In2Ga6Te3Se5 (space group P3m1), +1.2% shear strain between [1-100] and [0001] by HSE06@PBE -> calculated minimum direct energy gap 1.059 eV
BiCoZr (space group F-43m), -0.5% uniaxial strain along [001] by GGA-PBEsol (remark: without LO-TO splitting) -> ω_max(Γ) 225 cm^-1
ordered K0.75Rb0.25NaSe (space group P-43m) by GGA-PBEsol -> D_calc 2.614 g cm⁻³, mean nearest-neighbour distance 3.139 Å, length of lattice vector a 7.293 Å, average distance from the Se site to its 8 nearest neighbors 3.158 Å
cubic perovskite BaO3Ti by GGA-PBEsol -> V/N 12.5 Å³ per atom; vs experiment: volume 13.14 Å³/atom (298 K, diffraction)
ordered ScSbSe0.5Te2.5 (space group Cm) by r2SCAN+rVV10 -> calculated minimum direct energy gap 0.696 eV
ordered PbSe0.5Te0.5 (space group R-3m) by DFT-LDA -> ΔE_f -0.44 eV/atom
HfO8SiSn2 (space group Cmmm), -1.5% biaxial strain in the (001) plane by GGA-PBEsol -> length of lattice vector a 6.432 Å, cell length b 6.488 Å, c 6.240 Å, D_calc 7.296 g cm⁻³, mean nearest-neighbour distance 1.902 Å, minimum first-shell distance around Sn 2.043 Å
ordered K3Ta0.5Nb0.5Se8 (space group C2) by GGA-PBE -> calculated minimum direct energy gap 0.723 eV